DFT results

Q: What does r²SCAN+rVV10 give for In$_{2}$B$_{2}$N$_{3}$As (P3m1)?
A: The formation energy from the elements is -0.09 eV atom⁻¹.

Q: What does DFT-r2SCAN give for RbLiPb$_{2}$S$_{3}$ (Cm) (remark: doubtful: it relaxed to a cell whose proportions differ from the given one's by over 8%)?
A: The static dielectric constant ε$_{0}$ is 21.6.

Q: What does SCAN+rVV10 give for Ta$_{2}$W$_{3}$Ti$_{2}$ (R$\bar{3}$m)?
A: The calculated E$_{gap}$ is 0.00 eV.

Task: estimate the DFT (LDA) result for ZrVSi$_{2}$O$_{7}$ (C2) (FM spin arrangement).
Answer: total magnetic moment per atom 0.27 Bohr magnetons per atom

Q: What does GLLB-SC give for AgHF$_{2}$ (P6$_{3}$/mmc) (+2.4% (0001) biaxial strain) (remark: doubtful: the differences between the cells may be largely numerical noise or rounding)?
A: The hole effective mass (harmonic mean over directions) is 3.772 m0.

Task: estimate the DFT-PBEsol result for Zn$_{2}$MoO$_{5}$ (C2).
Answer: cell volume per atom 12.1 Å³/atom

Task: estimate the DFT-PBEsol result for Co2Ni12CuAg (Cmmm).
Answer: cell volume per atom 10.8 Å³/atom

Task: estimate the rVV10 result for MgCd$_{2}$Cl$_{6}$ (C2/m) (with the lattice vectors of MgZn$_{2}$Cl$_{6}$).
Answer: electron effective mass 0.37 m0

Q: What does DFT-HSE06 give for Ca$_{2}$ZnO$_{3}$ (P$\bar{3}$m1) (with the lattice vectors of Ca$_{2}$CdO$_{3}$)?
A: The calculated E$_{gap}$ is 4.00 eV.

Q: What does HSE06+D3 give for CdI2-type SiS$_{2}$ (P$\bar{3}$m1) (at p = 4 GPa)?
A: The calculated E$_{gap}$ is 2.12 eV.

Task: estimate the PET-OMat-S (machine-learned potential) result for PtNi3Ge2 (P3m1) (remark: without LO-TO splitting).
Answer: top zone-centre optical mode 283 cm-1

Task: estimate the DFT-r2SCAN result for ordered Zr$_{0.25}$Ti$_{0.75}$Si$_{0.75}$Ge$_{0.25}$ (Pm) (shear strain of +5.4% between the [100] and [010] directions).
Answer: average nearest-neighbor distance ⟨d$_{NN}$⟩ 2.499 Å, shortest Si–neighbor distance in the first coordination shell 2.364 Å and longest Si bond length in the first coordination shell 2.918 Å

Task: estimate the DFT-PBEsol result for MgCdSi2As4 (I-4).
Answer: cell volume per atom 23.6 Å³/atom

Q: What does mBEEF give for Ta2Hf5 (C2/m) (on the lattice of Ta2Nb5)?
A: The calculated E$_{gap}$ is 0.00 eV.

Task: estimate the DFT-PBEsol result for TiCrIrZn (F$\bar{4}$3m) (-1% [001] uniaxial strain).
Answer: density of states within about 0.2 eV of the Fermi energy 0.265 states/eV per atom, mean Fermi velocity ⟨v$_{F}$⟩ 2.234 10⁵ m/s, degree of spin polarisation around E$_{F}$ -68.66 %, largest atomic spin magnetic moment 2.804 Bohr magnetons, magneto-crystalline anisotropy energy per atom (positive values indicate an easy axis) -0.041 meV atom⁻¹ and MAE per unit volume (positive for easy-axis anisotropy) -0.472 MJ/m³

Task: estimate the EAM (force field) result for Zr$_{2}$TiCo$_{3}$Cu$_{6}$ (Cmcm) (remark: doubtful: it relaxed to a cell whose proportions differ from the given one's by over 8%).
Answer: Voigt–Reuss–Hill shear modulus 24.75 GPa, isotropic Young's modulus in the Voigt–Reuss–Hill (VRH) scheme 69.66 GPa, highest Γ-point phonon frequency of the simulation cell 312.2 cm-1, energy relative to the Fmmm ordering -0.868 meV atom⁻¹, ν (Hill average) 0.407 and longitudinal sound speed in the polycrystalline material 4.395 km s⁻¹

Q: What does DFT-r2SCAN give for Ni$_{7}$AgIn$_{4}$ (Imm2)?
A: The formation energy from the elements is 0.03 eV atom⁻¹.

Task: estimate the HISS result for Mn$_{3}$FePt$_{4}$ (P4/mmm) (remark: not the ground state).
Answer: calculated E$_{gap}$ 0.00 eV

Q: What does DFT-PBEsol give for Fe3Pt (P2/m) (on the lattice of Fe3Ni)?
A: The average nearest-neighbor distance ⟨d$_{NN}$⟩ is 2.392 Å and the mean bond length between the Pt site and its 8 nearest neighbours is 2.469 Å.

Q: What does BEEF-vdW give for Zr3InN (Pm-3m) (-1% uniaxial strain along [001])?
A: The cell volume per atom is 18.6 Å³/atom.

Q: What does DFT-HSE06 give for In$_{3}$BNAs$_{3}$ (R3m)?
A: The calculated E$_{gap}$ is 0.00 eV.

Task: estimate the DFT-r2SCAN result for LiIrSi$_{2}$O$_{6}$ (R3).
Answer: density 6.813 g cm⁻³, average nearest-neighbor distance ⟨d$_{NN}$⟩ 1.795 Å, lattice constant a 4.852 Å, length of lattice vector c 12.60 Å and mean bond length between the Si site and its 6 nearest neighbours 1.835 Å

Task: estimate the MVS result for CoAu$_{2}$CuSn$_{4}$ (P3m1).
Answer: density of states within about 0.2 eV of the Fermi energy 0.394 states/eV per atom

Task: estimate the PET-OMat-S (machine-learned potential) result for LaLu$_{5}$Ru$_{4}$Ni$_{2}$ (I4/mmm).
Answer: cell volume per atom 18.9 Å³/atom

Task: estimate the SevenNet-l3i5 (machine-learned potential) result for Sr$_{4}$Ga$_{2}$C (I4$_{1}$/amd).
Answer: cell volume per atom 30.6 Å³/atom

Q: What does DFT-HSE06 give for monoclinic Cu$_{2}$SiS$_{3}$ (Cc) (+3% biaxial strain parallel to (001), zero out-of-plane strain)?
A: The calculated smallest direct gap is 2.356 eV, the hole effective mass (harmonic mean over directions) is 0.925 m0, the energy difference ΔE with respect to the unstrained lattice is 16.58 meV atom⁻¹ and the mean biaxial stress (tension positive) is 4.482 GPa.
Experiment gives unstrained Cu2SiS3 (Cc) a band gap of 2.56 eV (powder).

Task: estimate the DFT-r2SCAN result for Sc$_{2}$PdSb$_{3}$ (P$\bar{4}$m2) (+1.5% (001) biaxial strain).
Answer: relative change in the (001) interplanar spacing -1.535 %

Q: What does DFT-HSE06 give for ordered Sc$_{3}$Te$_{0.5}$Se$_{0.5}$ (Amm2) (+1% (001) biaxial strain)?
A: The calculated E$_{gap}$ is 0.00 eV.

Task: estimate the DFT-r2SCAN result for La$_{2}$Fe$_{2}$O$_{3}$S$_{2}$ (I4/mmm) (+1.2% [110] uniaxial strain).
Answer: cell volume per atom 16.3 Å³/atom

Task: estimate the SevenNet-l3i5+D3(BJ) (machine-learned potential) result for Zn3Mg2S4Se (I-4m2).
Answer: bulk elastic modulus 68 GPa

Q: What does DFT-r2SCAN give for Co$_{6}$PtGe$_{4}$ (P3m1) (remark: doubtful)?
A: The lowest Γ-point phonon frequency excluding acoustic modes (imaginary reported as negative) is -252.8 cm-1.

Task: estimate the HSEsol result for UCu$_{2}$Si$_{2}$ (I4/mmm).
Answer: density of states within about 0.2 eV of the Fermi energy 0.327 states/eV per atom, degree of spin polarisation around E$_{F}$ 54.20 % and largest atomic spin magnetic moment 2.407 Bohr magnetons
When it is measured, the ordered moment is 2 μB (for U, neutron powder diffraction).